| Compound | Space group | System | Theory | Remark | Result | lab value |
|---|---|---|---|---|---|---|
| Zn4Se3S | P-43m, cubic | - | HSE06 | - | energy of formation -0.9 eV per atom | - |
| BiSnO2Br | Cmcm, orthorhombic | - | r2SCAN+rVV10 | - | density 7.61 g/cm³; energy above competing phases 69 meV/atom; cohesive energy 3.96 eV/atom | - |
| Ag16Cd8Si7CS32(010) surface | Cm, monoclinic | - | r2SCAN | - | surface energy 0.5 J/m² | - |
| Sr17Cu18AgP18 | C2 | - | HSE06 | - | energy of formation -0.9 eV per atom | - |
| LiLa2SbO6 | P2_1/c, monoclinic | - | r2SCAN | - | net moment 0.0 μB per atom | - |
| ScZr2Te4 | C2/m, monoclinic | - | r2SCAN+rVV10 | - | energy of formation -1.2 eV per atom | - |
| Ti5Si4(010) surface | Pnma, orthorhombic | - | PBEsol | - | work function 5.0 eV | - |
| praseodymium orthotantalate (PrTaO4) | P2_1/c, monoclinic | (100) face | r2SCAN | 4f levels left out | ionization potential 6.1 eV | - |
| AgMgGaSe3 | I-42d | - | r2SCAN+rVV10 | - | mean surface energy of the equilibrium shape 0.55 J/m²; share of the equilibrium shape on its main form of face 55 %; flatness of the equilibrium shape 1; elongation of the equilibrium shape 1.11; sphericity of the equilibrium shape 0.91; formation energy of a 5 nm particle -0.704 eV per atom | - |
| Li3BiBr6 | C2, monoclinic | - | r2SCAN+rVV10 | - | shear modulus 12 GPa; Young's modulus 29 GPa | - |
| BiHgO3 | R-3c, rhombohedral | - | HSE06 with spin-orbit coupling | - | theoretical band gap 0.0 eV | - |
| tetragonal barium molybdate | - | - | HSEsol | - | theoretical least direct gap 5.73 eV; density 5.07 g/cm³; energy above competing phases -105 meV/atom | optical gap 4.43 eV (at an unstated temperature, by optical absorption, on a single crystal), density 4.975 g/cm³ (298 K) |
| Y2Cu3Si(102) surface | Pmm2, orthorhombic | - | RPBE | on the Cu side of (102), next to Y | barrier to splitting gaseous H2 in RPBE 0.144 eV; transition-state energy for splitting H2 in RPBE 0.14 eV | - |
| MnSc2O4 | Fd-3m, cubic | - | HSE06 | - | theoretical least direct gap 4.39 eV | - |
| SmCrO4Br | C2/m, monoclinic | - | HSE06 | 4f levels left out | theoretical band gap 1.5 eV | - |
| palladium(II) selenide (PdSe) | P4_2/m, tetragonal | - | r2SCAN | - | elongation of the equilibrium shape 1.07; flatness of the equilibrium shape 1; share of the equilibrium shape on its main form of face 24 %; mean surface energy of the equilibrium shape 0.76 J/m²; formation energy of a 5 nm particle -0.272 eV per atom; sphericity of the equilibrium shape 0.97 | - |
| Sr4CaO5 | R-3m, rhombohedral | - | r2SCAN | - | shear modulus 62 GPa; Young's modulus 154 GPa | - |
| YInSe2 | R-3m, rhombohedral | neutral indium monovacancy | r2SCAN+rVV10 | - | change of the net moment by a vacancy 0.00 μB | - |
| BiSbTe2S | R3m, rhombohedral | - | r2SCAN+D4 | - | density 6.57 g/cm³; energy above competing phases 5 meV/atom | - |
| HgCdTe2 | I-42d, tetragonal | - | r2SCAN+rVV10 | - | net moment 0.0 μB per atom | - |
| NaGeTaO5 | C2/c, monoclinic | - | HSE06 | - | theoretical least direct gap 5.16 eV; theoretical band gap with spin-orbit coupling 5.14 eV | - |
| Ti4PdCu(010) surface | Cmmm, orthorhombic | - | r2SCAN | - | work function 4.3 eV | - |
| cubic SrRuO3 | Pm-3m | - | r2SCAN | - | bulk modulus 184 GPa | SrRuO3 (orthorhombic perovskite, Pnma): bulk modulus 192 GPa (powder, 300 K, high-pressure XRD equation of state) |
| TlInS | P31m | - | r2SCAN+rVV10 | - | density 7.21 g/cm³; energy above competing phases 58 meV/atom; cohesive energy 3.11 eV/atom; states at Fermi level 0.05 per eV per atom | - |
| DyPt3Si2(001) surface | C2/m, monoclinic | - | r2SCAN | - | work function 3.3 eV | - |
| Mo7CS16 | Cm, monoclinic | - | r2SCAN+D4 | - | energy of formation -0.7 eV per atom | - |
| V3CrIr4 | Cmmm, orthorhombic | - | r2SCAN | - | volume 14 Å³ per atom | - |
| Ti3GeO8 | P2/m, monoclinic | - | r2SCAN | - | volume 10 Å³ per atom | - |
| BaW31 | Fm-3m | - | r2SCAN | - | energy of formation 0.2 eV per atom | - |
| Rb2Pb2Se3 | C2/c, monoclinic | - | r2SCAN+rVV10 | - | net moment 0.0 μB per atom | - |
| zirconium tungstate (ZrW2O8) | C2/c, monoclinic | - | HSE06 | - | theoretical band gap 5.1 eV | ZrW2O8 (P213): optical gap 4.0 eV (at an unstated temperature) |
| β-tantalum oxynitride | - | fluorine at an interstitial site | the study of a defect (r2SCAN, against HSE06's band edges) | - | defect's formation energy in mid-gap, under the growth that favours it 3.60 eV; interstitial's formation energy in mid-gap, from its element -0.26 eV | - |